DFT results

- Sc2LaBiO6 (Cc): GGA-PBEsol Hill-averaged shear modulus G_H 63.23 GPa, E_Hill 160.2 GPa, frequency of the highest optical mode at Γ in the computed cell 679.9 1/cm, formation energy referenced to the Cc phases of ScBiO3 and ScLaO3 11.29 meV atom⁻¹, ν (Hill average) 0.267, longitudinal sound speed in the polycrystalline material 5.485 km/s
- TaSi (Pnma): r²SCAN-L atomic volume 15 Å³/atom
- InAl4BiSb4 (Cm): r²SCAN (remark: without LO-TO splitting) top zone-centre optical mode 315 1/cm
- La2InGaO6 (R-3): GGA-PBEsol ⟨ε_∞⟩ 5.001, directionally averaged long-wavelength refractive index 2.236, birefringence (n_e − n_o) -0.102
- Rb3KNa4S4 (I4mm): r²SCAN ⟨ε_∞⟩ 3.289, directionally averaged long-wavelength refractive index 1.813, birefringence (n_e − n_o) 0.008
- Fe2Ga (I4/mcm): GGA-PBEsol (remark: without LO-TO splitting) top zone-centre optical mode 369 1/cm
- SrRhGe3 (I4mm), at 5 GPa: HSE atomic volume 19 Å³/atom
- ZnSn3O4 (Pmm2): optB88-vdW hole effective mass (harmonic mean over directions) 0.574 m0
- KTl2InF4 (Pm): HSE calculated band gap E_g 2.9 eV
- Ge4S2SeTe (Cm), at 0.5 GPa: GGA-PBEsol distance from sulfur to the furthest atom in its first coordination sphere 2.567 Å, dilatation ΔV/V -1.069 %
- SrSnV2O8 (P-3m1): r²SCAN calculated band gap E_g 3.7 eV
- AgAlS2 (R-3m): MACE-MPA-0 (machine-learned potential) atomic volume 20 Å³/atom; vs experiment: AgAlS2 (P3m1): volume 18.14 Å³/atom (diffraction)
- C2GeSi5 (Pmm2): PET-OMat-S (machine-learned potential) formation energy per atom 0.2 eV/atom
- LiHgBr3 (C2/m): PBEsol+D3(BJ) calculated E_g (direct) 1.820 eV
- MgIr3 (Imm2), at 12 GPa: LDA atomic volume 13 Å³/atom
- Ag2Sn (P-1): HSEsol near-Fermi-level density of states (DOS, window half-width ≈ 0.4 eV) 0.277 states/eV per atom
- Hf2PSe2 (R-3m): HSE06+D3(BJ) lowest zone-center optical phonon frequency (negative if imaginary) 81.08 1/cm
- CuSn4 (Ccce): HSE near-Fermi-level density of states (DOS, window half-width ≈ 0.2 eV) 0.380 states/eV per atom
- Ti4NO (P2/m), on the lattice of Ti4CO: MACE-MPA-0 (machine-learned potential) (remark: without LO-TO splitting) top zone-centre optical mode 438 1/cm
- PtAu (R-3m): r²SCAN near-Fermi-level density of states (DOS, window half-width ≈ 0.2 eV) 0.533 states/eV per atom, ⟨v_F⟩ 7.052 10⁵ m/s
- TiZrNb2Si2 (I4mm): GGA-PBEsol calculated band gap E_g 0.0 eV
- Cu2CrS4 (I-42m), at 2 GPa: LDA (remark: without LO-TO splitting) top zone-centre optical mode 494 1/cm
- KTlS2 (P-6m2): SCAN+rVV10 atomic volume 29 Å³/atom
- Al8P7As (R3m): HSE calculated band gap E_g 2.0 eV
- MgTlAsCl6 (P312): HSE lowest zone-center optical phonon frequency (negative if imaginary) 27.51 1/cm
- Ga4Al4TeSe7 (P3m1), +2% uniaxial strain along [11-20]: PET-MAD-S 1.6+D3(BJ) (machine-learned potential) lowest zone-center optical phonon frequency (negative if imaginary) 11.93 1/cm
- V3S4Se2 (P3m1), on the lattice of Sn3S4Se2: rVV10 calculated band gap E_g 0.0 eV
- NiWF6 (R-3): MACE-MPA-0 (machine-learned potential) atomic volume 14 Å³/atom
- GaNbO4 (F-43m), on the lattice of AlNbO4: HSE calculated band gap E_g 6.7 eV
- BaCrNiAs2 (I-4m2), +3.6% biaxial strain in the (100) plane: r²SCAN (remark: doubtful) atomic volume 22 Å³/atom
- Y3NiAl5 (P-62m): r²SCAN-L atomic volume 20 Å³/atom
- Rb2TiBrCl5 (I4mm): GGA-PBEsol (remark: doubtful) hole effective mass (harmonic mean over directions) 1.141 m0